BLYP run on La3Sc in Imm2, no. 44, +2.4% uniaxial strain parallel to [010] finished: computed band gap = 0.0 eV
PBE run on HfZrTaNb2N5 in Imm2, no. 44, +3.6% shear deformation between [001] and [100] finished: computed band gap = 0.0 eV
PBEsol run on PbCdSSe in R3m, no. 160, -2% uniaxial strain parallel to [0001] finished: computed band gap = 0.5 eV
PBE run on Au2HgPb in P-6m2, no. 187, under 0.5 GPa finished: computed band gap = 0.0 eV
PBE run on NaCaIn3P4 in P-43m, no. 215, in the unit cell of NaSrIn3P4 finished: computed band gap = 0.3 eV
HSE06@PBE run on SnGeSiN4 in Pm, no. 6, under biaxial strain of -3.6% in the (100) plane finished: computed band gap = 2.9 eV
LDA run on ordered Mg0.5Hg0.5Se in P-6m2, no. 187 finished: computed band gap = 0.3 eV
TPSS run on Fe3CoPt4Ni4 in Pmm2, no. 25, +2% uniaxial strain parallel to [100] finished: computed band gap = 0.0 eV
GW (G0W0@PBE) run on KMgScN2 in P-4m2, +2.4% uniaxial strain along [001], other dimensions held finished: computed band gap = 2.5 eV
LDA run on GeBi2Sb2Te7 in P3m1, no. 156 finished: computed band gap = 0.3 eV
LDA run on ScB2P3 in Cmcm, no. 63 finished: computed band gap = 0.0 eV
HSE06@PBE run on wurtzite CdSe finished: computed band gap = 1.3 eV; vs experiment: band gap 1.74 eV (α, 298 K)
PBE0@PBE run on ordered In0.5Ga0.5Te, two-dimensional crystal finished: computed band gap = 2.7 eV
HSE06@PBE run on Ga8SnGeO16 in P-1, no. 2, -3% biaxial strain parallel to (010), zero out-of-plane strain finished: computed band gap = 4.6 eV
PBE run on AgCuIn2Se4 in Aem2, no. 39 finished: computed band gap = 0.0 eV; vs experiment: AgCuIn2Se4 (alloy, I-42d): band gap 1.14 eV (film, optical absorption)
PBEsol0 run on Cd3SSeTe in P3m1, no. 156, under biaxial strain of +3% in the (0001) plane finished: computed band gap = 1.3 eV